{"compound": "Cu3BiS3", "space_group": "P212121", "system": "I substituting for S (site 2 of 3), 1 in 12", "method": "revPBE+D3(BJ)", "remark": "doubtful: it includes the strain energy of another functional's geometry", "energy of substitution [eV]": 0.95}
{"compound": "orthorhombic SnGeSe2", "space_group": "Pmc2_1, no. 26", "system": "two-dimensional crystal, 2L", "method": "r²SCAN+rVV10", "theoretical smallest valence-to-conduction band gap at the same k-point [eV]": 1.097}
{"compound": "cubic Laves phase ZrNi2", "system": "Sc substituting for Zr, 25% Sc doping", "method": "DFT-LDA", "DOS within ~0.4 eV of E_F [states/eV per atom]": 0.910}
{"compound": "monoclinic MgCd2Hg2S2Te3", "space_group": "Cm, no. 8", "method": "r2SCAN meta-GGA", "theoretical E_gap [eV]": 0.52}
{"compound": "hexagonal KS", "space_group": "P-62m, no. 189", "method": "DFT (PBE)", "average volume per atom [A^3/atom]": 31.5}
{"compound": "Co2PdPt3Ni2", "space_group": "Amm2", "method": "EAM (force field)", "average volume per atom [A^3/atom]": 12.8}
{"compound": "1T-TiS2", "system": "biaxially strained by +3% in the (0001) plane", "method": "DFT-LDA", "DOS within ~0.4 eV of E_F [states/eV per atom]": 0.238}
{"compound": "Al5In3O12", "space_group": "P1", "method": "DFT (PBEsol)", "remark": "doubtful: it includes the strain energy of another functional's geometry", "formation energy [eV atom⁻¹]": -2.48}
{"compound": "orthorhombic Mg2CdO3", "space_group": "Immm, no. 71", "system": "(010) slab, 4.5 Å thick film", "method": "PBE0@PBE", "theoretical E_gap [eV]": 3.85}
{"compound": "tetragonal K3PtO2", "space_group": "P4_2/mnm, no. 136", "system": "(100) slab, 9.4 Å thick film", "method": "rev-vdW-DF2", "DOS within ~0.2 eV of E_F [states/eV per atom]": 1.452}
{"compound": "cubic TaP", "space_group": "Fm-3m, no. 225", "method": "DFT-LDA", "DOS within ~0.4 eV of E_F [states/eV per atom]": 0.628}
{"compound": "α-Fe", "observed": "saturation moment per atom = 2.22 μB (bulk)", "method": "revPBE", "net magnetization [μ_B/atom]": 2.18}
{"compound": "trigonal LiCaGaAs2", "space_group": "P3m1, no. 156", "system": "(11-20) slab, 8.3 Å thick film", "method": "revPBE+D3(BJ)", "theoretical smallest valence-to-conduction band gap at the same k-point [eV]": 0.719}
{"compound": "orthorhombic Ga5P2As3", "space_group": "Imm2, no. 44", "system": "(100) slab, 5.9 Å thick film", "method": "DFT (PBEsol)", "ionization potential [eV]": 5.15}
{"compound": "L10 NiFe", "system": "(110) slab, 7.1 Å thick film", "method": "DFT (PBE)", "remark": "doubtful: the k-mesh, or the interpolation on it, may be too coarse", "DOS within ~0.2 eV of E_F [states/eV per atom]": 1.085, "spin polarisation near the Fermi level [%]": -71.37}
{"compound": "tetragonal Ba2SrSnHf4O12", "space_group": "I4/mmm, no. 139", "method": "r2SCAN meta-GGA", "harmonic average of the effective mass of holes over crystal directions [m_0]": 1.138}
{"compound": "L12 LuGa3", "system": "(111) slab, 9.6 Å thick film", "method": "DFT-LDA", "remark": "doubtful", "DOS within ~0.2 eV of E_F [states/eV per atom]": 0.442}
{"compound": "tetragonal Bi2OSe2", "space_group": "P4/nmm, no. 129", "system": "(100) slab, 8.1 Å thick film", "method": "DFT (PBEsol)", "E_surf [J/m2]": 0.39}
{"compound": "rhombohedral Cd2Al3CrS8", "space_group": "R-3m, no. 166", "method": "HSE06 hybrid DFT", "theoretical largest energy gap near the Fermi level [eV]": 2.426, "theoretical E_gap (HOMO-LUMO) [eV]": 2.426, "maximum site-projected spin moment [Bohr magnetons]": 2.858}
{"compound": "tetragonal Ca2VTaO6", "space_group": "P4/mmm, no. 123", "method": "PET-OMat-S (machine-learned potential)", "stiffness matrix element C44 [GPa]": 66.70, "highest Γ-point phonon frequency of the simulation cell [cm-1]": 842.2}
{"compound": "monoclinic Mg5CdO6", "space_group": "C2/m, no. 12", "system": "neutral Cd on the Mg site (site 2 of 3), 36-atom supercell, referenced to the pure elements", "method": "RPBE", "remark": "doubtful: it includes the strain energy of another functional's geometry", "defect formation energy [eV]": 3.91}
{"compound": "altaite (PbTe)", "system": "(110) slab, 18.6 Å thick film", "observed": "PbTe (Fm-3m): electron affinity = 4.6 eV (photoemission)", "method": "HSE06@PBE", "electron affinity (EA) [eV]": 3.82}
{"compound": "SnSi2", "space_group": "I-4m2", "system": "(100) surface, 6.1 Å film, hydrogen-capped", "method": "r2SCAN meta-GGA", "theoretical E_gap [eV]": 1.18}
{"compound": "B3 MgSe", "system": "(110) slab, 12.6 Å thick film", "observed": "bulk MgSe (zinc blende, F-43m): band gap = 4.05 eV (300 K)", "method": "HSE06@PBE", "theoretical E_gap [eV]": 3.67}
{"compound": "tetragonal SrCaTi2O6", "space_group": "I-42m, no. 121", "method": "DFT (PBE)", "average volume per atom [A^3/atom]": 11.8}
{"compound": "rhombohedral InGaAsBi", "space_group": "R3m, no. 160", "system": "(11-20) slab, 13.2 Å thick film", "method": "DFT-LDA", "ionization potential [eV]": 4.62}
{"compound": "GeSSe", "system": "neutral S on the Se site in a sheet, cell size N_atoms = 36", "method": "PW91", "remark": "doubtful", "electron affinity (EA) [eV]": 6.00}
{"compound": "orthorhombic TiGeSi", "space_group": "F222, no. 22", "system": "Zn substituting for Si, site fraction 1/12", "method": "MACE-MPA-0 (machine-learned potential)", "energy of substitution [eV]": 0.61}
{"compound": "tetragonal PtCuAl4", "space_group": "I422, no. 97", "system": "(100) slab, 12.2 Å thick film", "method": "PET-OMAD-S (machine-learned potential)", "E_surf [J/m2]": 1.48}
{"compound": "orthorhombic TaMo3S6Se2", "space_group": "Imm2, no. 44", "system": "neutral Se monovacancy, cell size N_atoms = 24", "method": "r²SCAN+rVV10+SOC", "DOS within ~0.4 eV of E_F [states/eV per atom]": 0.273}
{"compound": "trigonal HfNbN2", "space_group": "P-3m1, no. 164", "system": "(11-20) slab, 7.5 Å thick film", "method": "r2SCAN meta-GGA", "remark": "doubtful: it includes the strain energy of another functional's geometry", "E_surf [J/m2]": 2.67}
{"compound": "orthorhombic In2BSb3", "space_group": "Imm2, no. 44", "system": "(100) slab, 6.3 Å thick film", "method": "DFT (PBEsol)", "ionization potential [eV]": 4.47}